Computed values

When substitutional lead on the silver site (PbAg) (next to 10 Ag and 2 Sn) in Ag5Sn [R32] (substituted fraction x = 1/20) is calculated with HSE06, the density of states within about 0.4 eV of the Fermi energy is 0.243 states/eV per atom.
We ran r2SCAN+rVV10 on K2TiRuO6 [Fm-3m] and found that its density of states within about 0.4 eV of the Fermi energy is 0.419 states/eV per atom.
When neutral interstitial oxygen (O_i) in ScZrSi [P4/nmm] (simulation box of 24 atoms) is calculated with HISS, the density of states within about 0.4 eV of the Fermi energy is 0.406 states/eV per atom.
When Ba2Cu3BiO6 [P4/mmm] is calculated with TM, the density of states within about 0.4 eV of the Fermi energy is 0.430 states/eV per atom.
When substitutional gold on the palladium site (AuPd) (site 1 of 2) in Ni3Ti-type TiPd3 (8.33% Au substitution) is calculated with PBEsol, the density of states within about 0.4 eV of the Fermi energy is 0.656 states/eV per atom.
When Ag substituting for Au (next to 12 Au) in NiAu3 [P4/mmm] (1 in 24) is calculated with r2SCAN+SOC, the density of states within about 0.4 eV of the Fermi energy is 0.821 states/eV per atom.
When Nb4WSi3 [I4/mcm] is calculated with optB88-vdW, the density of states within about 0.4 eV of the Fermi energy is 0.575 states/eV per atom.
We ran HSE06 on W2Pt4Ni3 [C2/m] and found that its density of states within about 0.4 eV of the Fermi energy is 0.339 states/eV per atom.
We ran HSE06 on substitutional molybdenum on the titanium site (MoTi) (next to 12 Nb and 2 Ti) in Ti3Nb13 [Amm2] (substituted fraction x = 1/6) and found that its density of states within about 0.4 eV of the Fermi energy is 1.149 states/eV per atom.
We ran r2SCAN on a neutral palladium vacancy (VPd) in SrPdMnGe2 [I-4m2] (simulation box of 25 atoms) and found that its density of states within about 0.4 eV of the Fermi energy is 0.452 states/eV per atom, its spin polarisation in the vicinity of the Fermi level is 15.62 %, its total spin moment ms of the cell is 18.09 μ_B and its maximum site-projected spin moment is 3.920 μ_B.
We ran HSE06 on Y3Cu2Ga7 [C2/m] and found that its density of states within about 0.4 eV of the Fermi energy is 0.255 states/eV per atom.
In the lab, NbCo2Al (Fm-3m) shows an ordered moment of 0.67 μB (for Co). We ran GAM on Heusler NbCo2Al and found that its density of states within about 0.4 eV of the Fermi energy is 0.422 states/eV per atom, its spin polarisation in the vicinity of the Fermi level is 31.45 % and its maximum site-projected spin moment is 1.155 μ_B.
We ran r2SCAN+SOC on neutral rhodium on the indium site (RhIn) in Ir3RhIn4 [I4/mmm] (simulation box of 32 atoms) and found that its density of states within about 0.4 eV of the Fermi energy is 0.499 states/eV per atom.
When AlB2-type zirconium boride is calculated with r2SCAN+rVV10, the density of states within about 0.4 eV of the Fermi energy is 0.103 states/eV per atom.
When a neutral Ge vacancy (site 3 of 3) in Ba2MgAl3Ge4 [P-4m2] (30-atom cell) is calculated with HSE06, the density of states within about 0.4 eV of the Fermi energy is 0.268 states/eV per atom.
When Ta3Co6AsP5 [C2/m] (close pair) is calculated with r2SCAN+rVV10, the density of states within about 0.4 eV of the Fermi energy is 0.556 states/eV per atom.
When substitutional rhodium on the titanium site (RhTi) in cubic Laves phase TiCo2 (substituted fraction x = 1/8) is calculated with PBEsol (remark: doubtful: the average over energy may be far from the value at the Fermi level itself, and can even change the other way), the density of states within about 0.4 eV of the Fermi energy is 1.411 states/eV per atom.
We ran r2SCAN on LaNi2Pt2Ga6 [Amm2] and found that its density of states within about 0.4 eV of the Fermi energy is 0.364 states/eV per atom.
When substitutional platinum on the niobium site (PtNb) (11-fold site) in pentaniobium trisilicide [Fmmm] (substituted fraction x = 1/20) is calculated with TM, the density of states within about 0.4 eV of the Fermi energy is 0.434 states/eV per atom.
We ran HISS on neutral tin on the silicon site (SnSi) (site 2 of 2) in SnSi2Ge3 [P21] (simulation box of 24 atoms) and found that its density of states within about 0.4 eV of the Fermi energy is 0.020 states/eV per atom.
We ran PBEsol on Fe5Ag4Ni [Pmmm] and found that its density of states within about 0.4 eV of the Fermi energy is 0.871 states/eV per atom, its spin polarisation in the vicinity of the Fermi level is -63.25 % and its maximum site-projected spin moment is 2.823 μ_B.
When Nb2NiSi2 [Immm] is calculated with LDA, the density of states within about 0.4 eV of the Fermi energy is 0.356 states/eV per atom.
When a neutral Zn vacancy in Mg5ZnIn2 [C2/m] (32-atom cell) is calculated with HSE12s, the density of states within about 0.4 eV of the Fermi energy is 0.341 states/eV per atom.
When substitutional tin on the aluminum site (SnAl) (next to 6 Al, 1 Pt and 7 Rh) in Rh5PtAl6 [C2/m] (substituted fraction x = 1/18) is calculated with PBEsol, the density of states within about 0.4 eV of the Fermi energy is 0.305 states/eV per atom.